Computed values

MACE-MPA-0 (machine-learned potential) run on CoNi₁₂Ga₃ [P4/mmm] finished: elastic stiffness coefficient c44 = 116.4 GPa, Poisson's ratio from the Hill-averaged bulk and shear moduli = 0.302, polycrystalline longitudinal elastic wave velocity vl = 5.747 km s⁻¹, transverse acoustic velocity vT in polycrystalline form = 3.062 km s⁻¹, elastic-constant Debye temperature TD = 453.2 K
mBEEF run on Mg₂TaN₃ [C2/c] finished: mh* (harmonic average over directions) = 0.607 m0
GGA-PBEsol run on Np2Rh2Sn [P4/mbm], +3% uniaxial strain along [001], other dimensions held finished: mean distance to the closest neighbouring atom = 2.789 Å, shortest Rh nearest-neighbour distance = 2.766 Å, d_max from Rh to its first coordination shell = 2.920 Å
GGA-PBEsol run on Pb3Mg3SSe5 [P3m1] finished: mh* (harmonic average over directions) = 0.243 m0
r²SCAN run on Ba₃Sr₅Mg [Imm2], biaxial ε∥ = +1.5%, (010) plane finished: volume per atom = 54.6 Å^3/atom
CHGNet 0.3.0 (machine-learned potential) run on Pb₂MnWO₆ [C2/m] (remark: without LO-TO splitting) finished: ω_max(Γ) = 696 cm-1
r²SCAN run on VRhCoIr [Pmmm], -1.6% biaxial strain in the (001) plane finished: unit-cell edge length a = 3.549 Å, lattice constant b = 3.682 Å, unit cell dimension c = 3.816 Å, theoretical density = 13.49 g/cc, mean distance to the closest neighbouring atom = 2.557 Å, shortest Co nearest-neighbour distance = 2.557 Å
r²SCAN+rVV10 run on SnPbCd₂Br₄I₄ [P1̄], biaxial ε∥ = +1.5%, (100) plane finished: volume per atom = 36.2 Å^3/atom
SevenNet-l3i5 (machine-learned potential) run on PuNi₃ [Pm3̄m] finished: volume per atom = 14.5 Å^3/atom; vs experiment: PuNi3 (R-3m): volume 14.64 Å³/atom (diffraction)
DFT-LDA run on Mo₂WSe₆ [C2/m] (remark: doubtful: it includes the strain energy of another functional's geometry) finished: formation energy from the elements = -0.40 eV/atom
vdW-DF2 run on C30H36Br2N2O4 [P-1], at 1.5 GPa (remark: doubtful) finished: mh* (harmonic average over directions) = 2.397 m0
r²SCAN run on VGaF₃ [Pm3̄m], biaxial ε∥ = +2%, (001) plane finished: volume per atom = 14.4 Å^3/atom
HSE12s run on cubic Nb₃Sn (remark: doubtful: the cell's symmetry or starting geometry may have kept it from a lower structure) finished: density of states within about 0.2 eV of the Fermi energy = 1.259 states/eV per atom
PBEsol+D3(BJ) run on HgAsP [R3m] (remark: doubtful: it includes the strain energy of another functional's geometry) finished: formation energy from the elements = 0.15 eV/atom
HSE run on Sb₂S₃ [R3̄c], constrained to the Sb₂Se₃ lattice finished: theoretical minimum direct band gap = 1.649 eV; vs experiment: unstrained Sb2S3 (Pnma): smallest direct gap 1.72 eV (single crystal, direct, optical absorption)
r²SCAN run on FeCo2Rh [Pmm2] (remark: not the ground state) finished: density of states within about 0.2 eV of the Fermi energy = 0.761 states/eV per atom, Fermi velocity averaged over the Fermi surface = 3.550 10⁵ m/s, spin polarization around the Fermi energy = -58.80 %, largest local spin magnetic moment μ_spin = 3.129 Bohr magnetons
r²SCAN run on beta-tridymite SiO₂ finished: conduction-band effective mass = 0.60 m0; vs experiment: SiO2 (amorphous): electron mass 0.5 m_e (film, tunnelling effective mass, thermally grown thin oxide, Fowler-Nordheim tunnelling)
DFT-LDA run on Co₂AuCu₂In [P3m1], at 16 GPa finished: net magnetization = 0.22 μB per atom
SG4 run on BaPtSn [P2₁3] finished: density of states within about 0.4 eV of the Fermi energy = 0.328 states/eV per atom
PET-MAD-S 1.6 (machine-learned potential) run on PbCdTe₂ [P3m1] (remark: without LO-TO splitting) finished: ω_max(Γ) = 140 cm-1
HSE run on Zn₂MoO₄ [C2/c] finished: theoretical band gap = 1.47 eV
GGA-PBEsol run on Ca₄Mg₂As₂BiSb [Cm] finished: mh* (harmonic average over directions) = 0.429 m0
r²SCAN run on Hg2Ge2Sb3P [C2] finished: density of states within about 0.2 eV of the Fermi energy = 0.022 states/eV per atom
MS2 run on YGaN₂ [P3̄m1] finished: strong-absorption onset (α = 10 μm⁻¹) = 1.849 eV, reflectivity R(λ = 589 nm) = 30.74 %, index of refraction at 589 nm = 3.361, extinction coefficient at 589 nm = 0.626, index of refraction at 193 nm = 2.332, extinction coefficient at 193 nm = 1.603
r²SCAN run on FeCo₂Ni [P4/mmm], constrained to the WCo₂Ni lattice finished: compression modulus = 166 GPa
GGA-PBEsol run on TaVSi₃C₅ [P3m1] finished: formation energy from the elements = -0.03 eV/atom
HSE run on NaAu₃ZrSe₂S₂ [Cmm2] finished: theoretical band gap = 1.00 eV
GW (G0W0 from r²SCAN) run on PNO₂F₆ [C2/m], at 0.5 GPa finished: theoretical minimum direct band gap = 9.734 eV
BLYP run on Na3VSSe3 [R3m] (remark: doubtful: it includes the strain energy of another functional's geometry) finished: formation energy from the elements = -1.09 eV/atom
GGA-PBEsol run on HfTiFe₃Sb₂ [R3m] finished: theoretical band gap = 0.61 eV
BLYP run on BaSr3Hf4O12 [Amm2] (remark: doubtful: it includes the strain energy of another functional's geometry) finished: formation energy from the elements = -3.57 eV/atom
GGA-PBEsol run on Ru₄Pt₂NiAl₇ [C2/m] finished: volume per atom = 13.1 Å^3/atom